In₂Ag₄BiSb (Amm2) | r²SCAN | calculated band gap: 0.00 eV
In₅AlP₆ (C2), neutral P interstitial, 36-atom simulation cell, with respect to the elemental phases | DFT-LDA (remark: doubtful: it includes the strain energy of another functional's geometry) | formation energy: 2.67 eV
CaZnAsH (R3̄m), neutral As-on-Zn antisite, 56-site supercell | GGA-PBEsol | net spin moment of the cell: 1 μB | largest spin moment on one atom: 0.133 μB
SrMgAl₃Si (P3m1) | r²SCAN | formation energy: -0.18 eV/atom
WP4 (C2/c), Te substituting for P (next to 2 P and 2 W), 1 in 24 | mBEEF | density of states within about 0.4 eV of the Fermi level: 0.196 states/eV per atom
AgIBr₂ (C2/m), Cd-for-Ag substitution, site fraction 1/8 | r²SCAN | substitution energy: -0.69 eV
Mg₈PdAu₂ (Immm), In-for-Mg substitution (next to 2 Au, 8 Mg and 2 Pd), site fraction 1/32 | r²SCAN | lattice constant a: 4.494 Å | lattice constant b: 7.493 Å | lattice constant c: 12.48 Å | mean distance from the doped site to its 12 nearest neighbours: 3.010 Å | change in volume per atom: 0.256 %
(110) BiO₂ surface (C2/c), 10.7 Å thick film | r2SCAN+D3(BJ) | work function: 5.39 eV
L12 AuCu3 (Pm-3m), Zr substituting for Au, 1 in 8 | GGA-PBEsol | density of states within about 0.4 eV of the Fermi level: 0.350 states/eV per atom
ScAu2Zn2Ga (P-3m1), (11-20) surface, 8.9 Å film | HSE (remark: doubtful: it includes the strain energy of another functional's geometry) | surface energy: 0.94 J/m2
(100) Ca₂ScCu₉ surface (C2/m), 4.1 Å thick film | r2SCAN+D3(BJ)-ATM | work function: 3.28 eV
(110) Y₄ScS₄ surface (I4/m), 11.9 Å thick film | PET-MAD-S 1.6 (machine-learned potential) | surface energy: 1.11 J/m2
Pt8Te (I4/mmm), (001) surface, 5.9 Å film | GGA-PBEsol | surface energy: 1.78 J/m2
V8Ni (I4/mmm) | r2SCAN-L | density of states within about 0.4 eV of the Fermi level: 1.212 states/eV per atom
BaAgAsTe3 (P21/m) | PET-OMAD-S (machine-learned potential) | shear modulus (Hill average): 15.77 GPa | Young's modulus (Hill average): 40.10 GPa | Poisson's ratio (Hill average): 0.271 | longitudinal speed of sound in a polycrystal: 2.793 km/s | transverse speed of sound in a polycrystal: 1.564 km/s | elastic Debye temperature: 166.5 K
pyrite-type RuO₂ | r²SCAN | lattice constant a: 4.844 Å | density: 7.777 g/cm³ | mean distance to the nearest neighbour: 1.983 Å | mean distance from Ru to its 6 nearest neighbours: 1.983 Å; vs experiment: a = 4.859 Å (time-of-flight neutron powder diffraction); RuO2 (P42/mnm): density 7 g/cm³